Simulation summary

[HSE] Al1 F5 Mg1 [Immm, #71]: theoretical Eg (direct) = 9.35 eV, theoretical electronic band gap Eg with SOC included = 9.35 eV
[HSE] Co1 Cu1 Mg6 O8 [P4/mmm, #123]: maximum absolute site-projected moment within Co spheres = 2.60 μ_B, maximum absolute site-projected moment within Cu spheres = 0.77 μ_B
[r2SCAN+rVV10] Ac1 K2 Sc1 Te4 [P2/m, #10]: Vzz(Sc) = 0.71 ×10²¹ V/m², EFG asymmetry (Sc) = 0.72, magnitude of the Sc quadrupole coupling constant = 3.76 MHz, Sc NQR frequency ν_NQR (highest line) = 0.763 MHz, Vzz(Ac) = -7.81 ×10²¹ V/m², EFG asymmetry (Ac) = 0.76
[r²SCAN] Ag2 Nb4 O11 [R-3c, #167]: volume = 12.1 Å3/atom [lab value: Ag2 Nb4 O11 (Cc): volume = 12.12 Å³/atom (diffraction)]
[r2SCAN+rVV10] C4H3CuI2N2 [P21/c]: conduction-band effective mass = 3.50 mₑ
[r²SCAN] Ag2 In3 Mg3 [R32, #155]: unscreened intraband plasma energy = 5.11 eV, lowest bare plasma energy over all polarisations = 4.78 eV, lowest bulk plasmon energy = 10.72 eV, plasmonic FOM (−Re ε/Im ε) at 633 nm = 0.65, percentage of solar radiation absorbed by an opaque slab = 23 %, visible light transmittance of a 10 nm film = 12 %
[r2SCAN shifted to the HSE06 gap] Sr2PuO5 [C2/c]: RI (long-wavelength limit) = 1.99, high-frequency relative permittivity = 3.95, real refractive index (589 nm) = 2.05, zero-frequency electronic birefringence Δn(0) = 0.100, birefringence at a wavelength of 589 nm = 0.078, Abbe number = 20
[r²SCAN] Au1 Mg5 Pt4 [P4/mmm, #123]: unscreened intraband plasma energy = 6.61 eV, lowest bare plasma energy over all polarisations = 6.12 eV, lowest bulk plasmon energy = 15.97 eV, plasmonic FOM (−Re ε/Im ε) at 633 nm = 0.78, percentage of solar radiation absorbed by an opaque slab = 26 %, visible light transmittance of a 10 nm film = 26 %